Computed values

AsInO6Si (P312, #149) by DFT-r2SCAN -> calculated least direct gap 3.62 eV
BCuSSe (Pna2_1, #33) by DFT-HSE06 -> calculated least direct gap 3.15 eV
Cs2O2Zn (I4/mmm, #139) by DFT-HSE06 -> calculated least direct gap 3.50 eV
LiPtSnY (F-43m, #216) by DFT-r2SCAN -> calculated least direct gap 1.45 eV
ordered Cs0.5Na1.5U2MoO10 (P-1, #2) by DFT-HSE06 -> calculated least direct gap 3.68 eV
Li2TiF6 (I4/mmm) by DFT-HSE06 -> calculated least direct gap 1.47 eV
NaMn2O4 (P2/m) by r2SCAN+U -> calculated least direct gap 1.65 eV
Be3O4Sr (P-62c, #190) by DFT-r2SCAN -> calculated least direct gap 4.65 eV
BS3Si (P-3, #147) by DFT-r2SCAN -> calculated least direct gap 2.87 eV
rutile vanadium(IV) oxide by DFT-HSE06 -> calculated least direct gap 1.07 eV
N12OP6Zn4 (I-43m, #217) by DFT-HSE06 -> calculated least direct gap 4.70 eV
niobium dioxide fluoride (Amm2, #38) by DFT-HSE06 -> calculated least direct gap 4.52 eV [experiment: NbO2F (alloy, Pm-3m): band gap 3.1 eV (diffuse reflectance)]
barium gallate (P6_322, #182) by DFT-HSE06 -> calculated least direct gap 4.81 eV
K2PtBr4 (P4/mmm) by DFT-HSE06 -> calculated least direct gap 2.79 eV
BrO2Pb2Tl (P4/nmm, #129) by HSE06+D3 -> calculated least direct gap 1.28 eV, density 8.95 g/cm³, energy above competing phases 43 meV/atom
AlF6Tl (R-3, #148) by DFT-HSE06 -> calculated least direct gap 5.61 eV